Calculated properties

Q: What does HSE06 give for cubic antiperovskite Ca3AsN?
A: The computed direct band gap is 1.50 eV.

Q: What does GGA-PBE give for Ca4OCl6 (space group R3, no. 146)?
A: The computed direct band gap is 4.91 eV.

Q: What does HSE06 give for La2I2Br (space group C2/m, no. 12)?
A: The computed direct band gap is 0.88 eV.

Task: estimate the HSE06 result for SrGe3Br6 (space group P3m1, no. 156).
Answer: computed direct band gap 0.58 eV

Task: estimate the HSE06 result for Zr2TiI6 (space group P21/m, no. 11).
Answer: computed direct band gap 0.89 eV

Q: What does GGA-PBE give for LiAlSe2 (space group Pna21, no. 33)?
A: The computed direct band gap is 3.03 eV.
Measurements on it find a band gap of 3.6 eV (powder, optical band gap).

Q: What does HSE06 give for DyB3O6 (space group C2/c, no. 15) (remark: 4f levels left out)?
A: The computed direct band gap is 7.11 eV.

Q: What does HSE06 give for Li2MgTiO4 (space group I4/mmm)?
A: The computed direct band gap is 2.94 eV.

Task: estimate the HSE06 result for CaWMoO7 (space group P1).
Answer: computed direct band gap 3.17 eV

Q: What does r2SCAN+U give for Fe4O5(OH)3 (space group P1, no. 1)?
A: The computed direct band gap is 0.76 eV.

Task: estimate the r²SCAN result for LiP (space group Pna21, no. 33).
Answer: computed direct band gap 1.82 eV

Q: What does HSE06 give for LuBS3 (space group Pna21, no. 33)?
A: The computed direct band gap is 3.31 eV.

Q: What does HSE06 give for LiCaTiF6 (space group P-31c, no. 163)?
A: The computed direct band gap is 3.37 eV.

Q: What does HSE06 give for Hg2TeBr6 (space group P1, no. 1)?
A: The computed direct band gap is 1.37 eV.

Task: estimate the r2SCAN+rVV10 result for demicheleite-(I) (BiSI).
Answer: computed direct band gap 2.09 eV
In the lab, BiSI (Pnma) shows a smallest direct gap of 1.63 eV (room-temperature photoluminescence peak).

Q: What does GGA-PBE give for lithium niobate-type MgTiO3?
A: The computed direct band gap is 3.63 eV.
Measurements on MgTiO3 (geikielite, R-3) find a band gap of 3.7 eV.

Q: What does r²SCAN give for K3AgNiO3 (space group I4mm, no. 107)?
A: The computed direct band gap is 1.06 eV.

Task: estimate the HSEsol result for KNaS (space group Fddd, no. 70).
Answer: computed direct band gap 3.36 eV and ρ 1.88 g/cc

Q: What does r2SCANh give for Na2LiSb (space group P63/mmc)?
A: The computed direct band gap is 1.66 eV and the ρ is 2.83 g/cc.

Task: estimate the HSE06 result for La3AgSiSe7 (space group P63, no. 173).
Answer: computed direct band gap 2.53 eV, ρ 5.89 g/cc and energy above the convex hull of competing phases -44 meV atom⁻¹

Task: estimate the HSE06 result for CsBe2(BO3)F2 (space group R32).
Answer: computed direct band gap 7.84 eV
In the lab, CsBe2(BO3)F2 (R32) shows an optical gap of 8.23 eV (UV absorption edge).

Q: What does r2SCAN+rVV10 give for Tl2CdSnSe4 (space group P4/nbm)?
A: The computed direct band gap is 0.89 eV.
When Tl2CdSnSe4 (I-42m) is measured, the band gap is 1.39 eV (optical).

Task: estimate the r²SCAN result for SrO2 (space group P63/mmc, no. 194).
Answer: computed direct band gap 3.65 eV

Q: What does r2SCAN+U+rVV10 give for VMoCl6 (space group F222, no. 22)?
A: The computed direct band gap is 1.29 eV.